Simulation summary

With DFT-HSE06, we obtain for NaAg3Bi2O6 (C2) a calculated VBM–CBM gap of 2.19 eV.

Calculations on PtTlY₂ (P2₁/m, No. 11) with DFT-r2SCAN yield a calculated VBM–CBM gap of 0.00 eV.

With DFT-HSE06, we obtain for Ag₅CsTe₃ (P4₂/mnm, No. 136) a calculated VBM–CBM gap of 0.54 eV.

Calculations on CsN₃ (caesium azide) (R3̄m, No. 166) with DFT-HSE06 yield a calculated VBM–CBM gap of 4.97 eV.

With DFT-HSE06, we obtain for CuBr (P63/mmc) a calculated VBM–CBM gap of 2.09 eV. In experiments on CuBr (F-43m), the band gap is 3.08 eV (direct).

With DFT-HSE06, we obtain for N₄OSi₄ (Pmm2, No. 25) a calculated VBM–CBM gap of 3.48 eV.

Calculations on Au₂Cs₄Pt (I4̄2d, No. 122) with DFT-HSE06 yield a calculated VBM–CBM gap of 2.04 eV.

With DFT-r2SCAN, we obtain for Mg3Au (Pm-3n) a calculated VBM–CBM gap of 0.00 eV.

Calculations on F₆VZr (Fm3̄m, No. 225) with DFT-HSE06 yield a calculated VBM–CBM gap of 3.46 eV.

With DFT-r2SCAN, we obtain for Rh₂ScSn₂ (Pmmn, No. 59) a calculated VBM–CBM gap of 0.00 eV.

With DFT-r2SCAN, we obtain for Mg₃Sb₄Y₂ (P3̄m1, No. 164) a calculated VBM–CBM gap of 0.39 eV.

With DFT-r2SCAN, we obtain for CaNi₄P₂ (P4₂/mnm, No. 136) a calculated VBM–CBM gap of 0.00 eV.

Calculations on Ag₂CaP₂Sr (Pnnm, No. 58) with DFT-HSE06 yield a calculated VBM–CBM gap of 0.77 eV.

Calculations on AlF₆LiMg (P3̄1c, No. 163) with DFT-r2SCAN yield a calculated VBM–CBM gap of 8.94 eV.

Calculations on normal spinel dimagnesium titanate with DFT-HSE06 yield a calculated VBM–CBM gap of 6.30 eV.

Calculations on LiYS2 (R-3m) with r2SCANh yield a calculated VBM–CBM gap of 2.96 eV.

Calculations on EuMg2Bi2 (P-3m1) with DFT-r2SCAN yield a calculated VBM–CBM gap of 0.30 eV. Experiment gives it a band gap of 0.3 eV (powder, thermal gap from Arrhenius fit of intrinsic resistivity).

With GW (G0W0@r2SCAN), we obtain for Br₄FTa (I4/m, No. 87) a calculated VBM–CBM gap of 3.74 eV.

With DFT-HSE06, we obtain for Pd3S4Cl2 (C2/m) a calculated VBM–CBM gap of 1.30 eV.

Calculations on Tl₂O (dithallium oxide) (R3̄m, No. 166) with DFT-PBEsol yield a calculated VBM–CBM gap of 0.19 eV.

With DFT-HSE06, we obtain for InKSn₂ (P2₁2₁2₁, No. 19) a calculated VBM–CBM gap of 0.60 eV.

With GW (G0W0@r2SCAN), we obtain for LiBaAgS2 (I-4m2) (start: r²SCAN) a calculated VBM–CBM gap of 2.66 eV.

With DFT-HSE06, we obtain for NH4CdCl3-type rubidium tin triiodide a calculated VBM–CBM gap of 1.33 eV.

With r2SCAN+U, we obtain for NiTeO₃·H₂O (Cc, No. 9) a calculated VBM–CBM gap of 3.28 eV.

Calculations on K2PdCl4 (P4/mmm) with DFT-HSE06 yield a calculated VBM–CBM gap of 3.15 eV. In experiments on it, the optical gap is 1.83 eV (single crystal, 8 K, optical absorption).

Calculations on I₆MgRb₄ (Im3̄m, No. 229) with DFT-HSE06 yield a calculated VBM–CBM gap of 4.43 eV.

With DFT-HSE06, we obtain for GeN₂Na₂ (I4̄2d, No. 122) a calculated VBM–CBM gap of 2.88 eV.

Calculations on F₆HgW (R3̄, No. 148) (non-spin-polarized) with r2SCAN+rVV10 yield a calculated VBM–CBM gap of 1.07 eV.

With DFT-HSE06, we obtain for BaOs2O6 (P-31m) a calculated VBM–CBM gap of 2.16 eV.

With DFT-r2SCAN, we obtain for BaLi₄Te₃ (Cmcm, No. 63) a calculated VBM–CBM gap of 2.48 eV.

With r2SCAN+U, we obtain for Co4Fe5Ge3O16 (Cm) a calculated VBM–CBM gap of 0.87 eV.

Calculations on MgCdTe2 (I-42d) with DFT-HSE06 yield a calculated VBM–CBM gap of 2.45 eV.